Within GGA-PBE, CaBe2P2 [P-3m1] is found to have a density of 2.49 g/cm³, an energy above competing phases of -165 meV/atom and a cohesive energy of 4.02 eV/atom. Within r2SCAN+rVV10, KLiMnTe2 [I-4m2] is found to have a largest atomic moment of 4.29 μB, a magnetisation of 0.00 T and a lead of parallel spins over the best other order of -90.9 meV per magnetic atom. Within r²SCAN, Li3Ti4F18 [R-3] is found to have a density of 2.23 g/cm³, an energy above competing phases of 42 meV/atom and a cohesive energy of 5.09 eV/atom. Within r²SCAN, cubic K2LiAlF6 [Fm-3m] is found to have a net moment of 0.00 μB/atom. SrTiO3 [Imma] was studied in GGA-PBE, where its net moment equals 0.00 μB/atom. KZnMoF6 [Pmma] was studied in r²SCAN, where its volume equals 15.0 Å³/atom. trigonal Na3InCl6 was studied in GGA-PBE, where its shear modulus equals 7.5 GPa and its Young's modulus equals 20 GPa. Within r²SCAN, Cu3Fe2AlO6 [C2/m] is found to have a net moment of 0.00 μB/atom. NbTe2Br6 [P-1] was studied in r²SCAN, where its volume equals 40.2 Å³/atom. ScFe2P2 [I4/mmm] was studied in r²SCAN, where its shear modulus equals 127 GPa and its Young's modulus equals 311 GPa. Within r²SCAN, Hf3Nb2GaSn3 [P6_3/mcm] is found to have a volume of 19.7 Å³/atom. GdIr6B3 [Pm] was studied in r²SCAN, where its largest atomic moment equals 7.04 μB, its magnetisation equals 0.61 T, its size of the spin polarisation at Fermi level equals 4 % and its lead of parallel spins over the best other order equals 0.0 meV per magnetic atom. PbBiO2F [P4/nmm] was studied in optB86b-vdW, where its density equals 8.77 g/cm³ and its energy above competing phases equals 67 meV/atom. Na5VO4(SO4) [Pmn2_1] was studied in r²SCAN, where its density equals 2.36 g/cm³, its energy above competing phases equals 21 meV/atom and its cohesive energy equals 4.53 eV/atom. Within r2SCAN+rVV10, LiNbN2 [P6_3/mmc] is found to have a shear modulus of 64 GPa and a Young's modulus of 168 GPa. Within r²SCAN, CuAl [R3] is found to have a volume of 13.3 Å³/atom. Measurements on CuAl (C2/m) find a volume of 14.03 Å³/atom (diffraction). TbIrGe [Pnma] was studied in GGA-PBE (remark: 4f moments left out), where its net moment equals 0.00 μB/atom. Zr2RhCd [Fm-3m] was studied in r²SCAN, where its density equals 8.46 g/cm³, its cohesive energy equals 4.78 eV/atom and its states at Fermi level equals 1.01 per eV per atom. Within HSE, B-type Gd2O3 is found to have a calculated band gap of 5.33 eV. Experiment gives Gd2O3 (C2/m) an optical gap of 5.1 eV (roughly, at an unstated temperature, by electron energy-loss spectroscopy, on a thinned polycrystal). Within r²SCAN, ZrMnFePt5 [P4/mmm] is found to have a density of 15.96 g/cm³, an energy above competing phases of 18 meV/atom, a cohesive energy of 6.07 eV/atom and a states at Fermi level of 0.28 per eV per atom. Within r2SCAN+rVV10, Tl4HgTe2Se [Iba2] is found to have a density of 8.97 g/cm³, an energy above competing phases of 27 meV/atom and a cohesive energy of 2.54 eV/atom. Within r2SCAN+rVV10, BaSrI4 [I4_1/amd] is found to have a density of 4.56 g/cm³, an energy above competing phases of 49 meV/atom and a cohesive energy of 3.64 eV/atom. ZrMnGeH [P4/nmm] was studied in r²SCAN, where its energy of formation equals -0.55 eV/atom. Within GGA-PBE, LaIr2AlSi [I4mm] is found to have a volume of 18.5 Å³/atom.